Calculations on BaS3 (Aea2) with PBEsol (remark: without LO-TO splitting) yield a highest optical phonon frequency at Γ of 470 cm^-1.
Calculations on AlN (F-43m) (+4.5% uniaxial strain along [001], other dimensions held) with PET-MAD-S 1.6 (machine-learned potential) yield an elastic strain energy of 19.37 meV/atom and a uniaxial stress σ (positive in tension) of 13.00 GPa.
With HSE06, we obtain for LaRhP (I41md) (-2.4% uniaxial strain along [110]) a calculated Eg of 0.00 eV. As measured, unstrained LaRhP (I41md) has a band gap of 0 eV (a metal, no gap).
Calculations on Ba3SrSSe3 (Pmmm) with PBEsol yield a B0 of 43 GPa.
Calculations on AgZnPO₄ (I4̄, #82) with r2SCAN yield a volume of 13.5 Å3/atom. Measurements on AgZnPO4 (P21/c) find a volume of 14.08 Å³/atom (296 K, diffraction).
With r2SCAN, we obtain for half-Heusler TiPtGe (uniaxial strain ε = -1% along [111]) a unit cell dimension a of 5.941 Å, a theoretical density of 9.997 g/cc, an average nearest-neighbour interatomic distance of 2.561 Å, a minimum first-shell distance around Ge of 2.562 Å, a maximum distance from Ge to its first-shell neighbors of 2.576 Å and a mean lateral strain ε_lat of 0.278 %. Experiment gives unstrained TiPtGe (F-43m) a = 5.935 Å (powder, diffraction).
Calculations on VInF₃ (Pm3̄m, #221) with r2SCAN yield a volume of 14.6 Å3/atom.
Calculations on Rb₂CdF₂Br₂ (I4/mmm, #139) with SevenNet-0 (machine-learned potential) yield a lowest zone-center optical phonon frequency (negative if imaginary) of 37.95 cm^-1.
With r2SCAN, we obtain for BaCuAl₂ (R3̄m, #166) a N(E) within ~0.2 eV of EF of 0.720 states/eV per atom, an average Fermi velocity of 4.465 10⁵ m/s, a free-carrier plasma energy averaged over all directions of 4.720 eV, a direction-averaged ρλ of 13.54 10⁻¹⁶ Ω m², a product of resistivity and electron mean free path in the ab plane of 12.13 10⁻¹⁶ Ω m² and a ρλ product along [001] of 17.63 10⁻¹⁶ Ω m².
With PBEsol, we obtain for HgAlAsSe (R3m, #160) a lowest zone-center optical phonon frequency (negative if imaginary) of 32.24 cm^-1.
With r2SCAN, we obtain for K₂ScRuO₆ (Fm3̄m, #225) a N(E) within ~0.2 eV of EF of 0.380 states/eV per atom, a GH of 88.23 GPa, an aggregate Young's modulus Y (VRH) of 220.0 GPa, an elastic tensor component C11 of 298.8 GPa, an elastic tensor component C12 of 67.77 GPa and an elastic tensor component C44 of 73.61 GPa.
Calculations on CdBi₂PbO₆ (R3, #146) with LDA yield a me* of 2.06 m_e.
With PBEsol, we obtain for ReAlSi (I4mm) a volume of 13.4 Å3/atom.
With rVV10, we obtain for InClBr₂ (P1, #1) (remark: without LO-TO splitting) a highest optical phonon frequency at Γ of 238 cm^-1.
Calculations on Nb₅Mo₃ (P4/mmm, #123) with HSE06 yield a N(E) within ~0.2 eV of EF of 0.660 states/eV per atom.
Calculations on Cs₂TiTeO₆ (Fm3̄m, #225) with mBEEF yield an E_form of -1.72 eV per atom.